Calculated properties

FrKAu2Te2 (P-3m1); HSE06; average volume per atom: 34.5 Å3/atom
TaMgCaN<sub>3</sub> (C2, no. 5); PET-MAD-S 1.6 (machine-learned potential); formation energy: -1.37 eV per atom
SnFe<sub>4</sub>Mn<sub>2</sub>Si (P4/mmm, no. 123), 1 + 1 superlattice; r²SCAN (remark: doubtful: it includes the strain energy of another functional's geometry); formation energy: 0.11 eV per atom
Zr2Si (I4/mcm); LDA (remark: doubtful: it includes the strain energy of another functional's geometry); formation energy: -0.82 eV per atom [lab value: formation enthalpy -50 kcal/mol (CuAl2 type, 298 K)]
L12 Ni<sub>3</sub>Sn; MACE-MPA-0 (machine-learned potential); formation energy: -0.18 eV per atom [lab value: Ni3Sn (P63/mmc): formation enthalpy -0.243 eV per atom]
Pb3SeSI2 (P2/m), 2 + 2 superlattice; PET-MAD-S 1.6 (machine-learned potential); average volume per atom: 36.9 Å3/atom
inverse Heusler CoFe<sub>2</sub>Si; PBEsol; average volume per atom: 10.6 Å3/atom
PdHf<sub>4</sub> (I4/mmm, no. 139); PBEsol; theoretical band gap E<sub>g</sub>: 0.00 eV
Hf4AgHgN2 (P-6m2), 1 + 1 superlattice; HSE12+SOC; average DOS within approximately ±0.4 eV of the Fermi level: 0.269 states/eV per atom
chalcopyrite copper gallium sulfide; r²SCAN; average volume per atom: 18.6 Å3/atom [lab value: volume 18.72 Å³/atom (diffraction)]
InScTe<sub>2</sub> (R3m, no. 160); PET-OMat-S (machine-learned potential); incompressibility: 31 GPa
rock-salt indium phosphide; MACE-MPA-0 (machine-learned potential); shear modulus (VRH average): 36.62 GPa; aggregate Young's modulus Y (VRH): 95.52 GPa; c<sub>11</sub>: 146.0 GPa; c<sub>12</sub>: 49.01 GPa; c<sub>44</sub>: 30.30 GPa; polycrystalline Poisson's ratio ν (Hill average): 0.304 [lab value: InP (F-43m): shear modulus 34.3 GPa (isotropic average of measured elastic constants), Young's modulus 89 GPa; InP (zincblende, F-43m): Poisson's ratio 0.369 (300 K, stress and strain within {111} plane; derived from measured elastic constants, ultrasonic wave velocity)]
B<sub>4</sub>SbAsP<sub>2</sub> (Pm, no. 6), 1 + 1 superlattice; r²SCAN; average volume per atom: 13.6 Å3/atom
AlScCu<sub>2</sub>O<sub>4</sub> (R-3m, no. 166), 2 + 2 superlattice; PBEsol; average volume per atom: 11.3 Å3/atom
WMoB (P4/mbm, no. 127), 1 + 1 superlattice; r²SCAN; formation energy: -0.30 eV per atom
dinickel boride (Ni<sub>2</sub>B) (P6<sub>3</sub>/mmc, no. 194); RPA@r2SCAN; formation energy: -0.03 eV per atom [lab value: Ni2B (tetragonal, I4/mcm): formation enthalpy -63.8 kJ/mol (298 K)]
Ir2Rh4Al3Ga3 (Pmmm), 1 + 1 superlattice; PET-OMat-S (machine-learned potential); formation energy: -0.80 eV per atom
Ga<sub>2</sub>HgZnNi<sub>2</sub> (Pmmm, no. 47), 1 + 1 superlattice; SCAN+rVV10; average volume per atom: 15.6 Å3/atom
Ga<sub>4</sub>Se<sub>4</sub>TeS (Pmm2, no. 25), 2 + 2 superlattice; B3LYP; theoretical band gap E<sub>g</sub>: 2.93 eV
InNb<sub>2</sub>Ta (P2/c, no. 13), 2 + 2 superlattice; PBEsol; average volume per atom: 19.1 Å3/atom
Ir<sub>6</sub>NbTa (P-6m2, no. 187), 1 + 1 superlattice; HSE06; average DOS within approximately ±0.4 eV of the Fermi level: 0.267 states/eV per atom
Ga<sub>3</sub>Cu<sub>2</sub>Sc (P6/mmm, no. 191); PBEsol; formation energy: -0.31 eV per atom
Mg<sub>2</sub>Ca<sub>2</sub>EuSrP<sub>2</sub>As<sub>2</sub> (Cm, no. 8), 1 + 1 superlattice; PBEsol; formation energy: -1.10 eV per atom
SnCu<sub>2</sub>Zr<sub>2</sub>SiP<sub>2</sub> (P-4m2, no. 115); LDA; average DOS within approximately ±0.4 eV of the Fermi level: 0.208 states/eV per atom
Sr<sub>4</sub>CaCdN<sub>2</sub>Bi<sub>2</sub> (P4/mmm, no. 123), 1 + 1 superlattice; revPBE0 (remark: doubtful: the run may have ended in a false, metastable or unconverged electronic or spin state); theoretical band gap E<sub>g</sub>: 0.21 eV
CoScBC (Pmm2, no. 25), 2 + 2 superlattice; r²SCAN; formation energy: -0.35 eV per atom
CoSn2 (I4/mcm); HSE06; average DOS within approximately ±0.4 eV of the Fermi level: 0.322 states/eV per atom
PtPdV<sub>6</sub> (Pm-3, no. 200), 1 + 1 superlattice; PET-OMAD-S (machine-learned potential); formation energy: -0.31 eV per atom
PtTa<sub>3</sub> (Pm-3n, no. 223); PET-MAD-S 1.6 (machine-learned potential); polycrystalline Poisson's ratio ν (Hill average): 0.407; polycrystalline longitudinal sound velocity: 3.585 km/s; aggregate shear-wave velocity V<sub>S</sub>: 1.422 km/s; Θ<sub>D</sub> (elastic): 186.2 K
NbIrSi (F-43m); PBEsol; birefringence Δn (n<sub>e</sub> − n<sub>o</sub>): 0.000
Sn<sub>2</sub>Co<sub>2</sub>Cu<sub>2</sub>AuAg (Pmmm, no. 47), 2 + 2 superlattice; vdW-DF-cx; average DOS within approximately ±0.4 eV of the Fermi level: 0.771 states/eV per atom; spin polarization near E<sub>F</sub>: -18.27 %; highest spin moment of any atom: 0.599 μ_B
CuKC<sub>2</sub> (P4/mmm, no. 123); LDA; conduction-band effective mass: 0.57 m0